Calculated properties

PET-MAD-S 1.6 (machine-learned potential) gives BaSr3Cl8 (Pm-3m) a polycrystalline transverse sound velocity of 2.095 km s⁻¹ and a θD from the mean sound velocity of 226.3 K.
DFT (PBEsol) gives monoclinic Al1 In1 N5 Sc2 Y1 (#8) a polycrystalline transverse sound velocity of 4.431 km s⁻¹ and a θD from the mean sound velocity of 647.8 K.
DFT (PBEsol) gives MgCd2Hg2S5 (Imm2) a polycrystalline transverse sound velocity of 1.754 km s⁻¹ and a θD from the mean sound velocity of 202.7 K.
DFT-LDA predicts that cubic La6 O1 S1 Sc2 (#225) has a polycrystalline transverse sound velocity of 2.237 km s⁻¹ and a θD from the mean sound velocity of 242.3 K.
DFT (PBEsol) gives HfPd2Al (P63/mmc) a polycrystalline transverse sound velocity of 2.388 km s⁻¹ and a θD from the mean sound velocity of 313.6 K. Experimentally, HfPd2Al (cubic Heusler, Fm-3m) has a Debye temperature of 177 K (calorimetric, heat capacity).
PET-OMat-S (machine-learned potential) predicts that Zr6NiInGa (P-6) has a polycrystalline transverse sound velocity of 2.488 km s⁻¹ and a θD from the mean sound velocity of 301.1 K.
DFT (PBEsol) predicts that monoclinic ordered AuAlSe₀.₅S₁.₅ (#5) has a polycrystalline transverse sound velocity of 1.749 km s⁻¹ and a θD from the mean sound velocity of 212.4 K.
CAM-B3LYP+SOC gives orthorhombic ordered Ba₀.₅Sr₀.₅CaSn (#31) a polycrystalline transverse sound velocity of 2.353 km s⁻¹ and a θD from the mean sound velocity of 233.3 K.
r2SCAN meta-GGA predicts that orthorhombic As₂S₅ (arsenic pentasulfide) (#43) has a polycrystalline transverse sound velocity of 1.438 km s⁻¹ and a θD from the mean sound velocity of 151.8 K.
vdW-DF2 predicts that GeSi4C4Sn (I-4) has a polycrystalline transverse sound velocity of 5.310 km s⁻¹ and a θD from the mean sound velocity of 719.9 K.
PET-OMAD-S (machine-learned potential) gives cubic ordered Sr₀.₂₅Ca₀.₇₅Se (#221) a polycrystalline transverse sound velocity of 2.752 km s⁻¹ and a θD from the mean sound velocity of 305.0 K.
DFT (PBEsol) predicts that tetragonal Ag1 Cu1 In1 Se4 Tl1 (#82) has a polycrystalline transverse sound velocity of 1.606 km s⁻¹ and a θD from the mean sound velocity of 181.5 K.
PET-OMAD-S (machine-learned potential) gives cubic F3 H5 Sr4 (#215) a polycrystalline transverse sound velocity of 2.659 km s⁻¹ and a θD from the mean sound velocity of 349.7 K.
BEEF-vdW predicts that orthorhombic Ge1 O8 Zr3 (#47) has a polycrystalline transverse sound velocity of 4.152 km s⁻¹ and a θD from the mean sound velocity of 595.2 K.
PET-OMat-S (machine-learned potential) gives CdAlInGeSbAs3 (P1) a polycrystalline transverse sound velocity of 2.294 km s⁻¹ and a θD from the mean sound velocity of 250.8 K.
MACE-MPA-0 (machine-learned potential) predicts that orthorhombic Ge2 Mo2 Si1 Ti3 W1 (#38) has a polycrystalline transverse sound velocity of 3.284 km s⁻¹ and a θD from the mean sound velocity of 437.3 K.
DFT (PBEsol) gives monoclinic Ge3 O8 Pb1 (#10) a polycrystalline transverse sound velocity of 3.650 km s⁻¹ and a θD from the mean sound velocity of 552.8 K.
DFT (PBEsol) predicts that monoclinic ordered Ta₀.₂₅Nb₀.₇₅As₀.₅P₀.₅ (#8) has a polycrystalline transverse sound velocity of 3.509 km s⁻¹ and a θD from the mean sound velocity of 458.4 K.
DFT (PBEsol) predicts that Ag2CdGeS2TeSe (P1) has a polycrystalline transverse sound velocity of 1.664 km s⁻¹ and a θD from the mean sound velocity of 190.9 K.
PET-MAD-S 1.6 (machine-learned potential) gives monoclinic Cl5 F3 Pd2 (#8) a polycrystalline transverse sound velocity of 2.023 km s⁻¹ and a θD from the mean sound velocity of 250.8 K.
SevenNet-0 (machine-learned potential) gives rhombohedral ordered MgSi₀.₅Ge₀.₅Se₃ (#146) a polycrystalline transverse sound velocity of 1.716 km s⁻¹ and a θD from the mean sound velocity of 205.0 K.
PET-OMat-S (machine-learned potential) predicts that tetragonal Zr-Co-Ni-Pd compound Zr₈Co₂NiPd (#89) has a polycrystalline transverse sound velocity of 1.581 km s⁻¹ and a θD from the mean sound velocity of 200.6 K.
r2SCAN meta-GGA predicts that CrB-type ZrPd has a polycrystalline transverse sound velocity of 2.069 km s⁻¹ and a θD from the mean sound velocity of 260.6 K.
r2SCAN meta-GGA gives tetragonal ordered MnCd₀.₅Zn₀.₅O₂ (#121) (remark: not the ground state) a polycrystalline transverse sound velocity of 2.067 km s⁻¹ and a θD from the mean sound velocity of 292.7 K.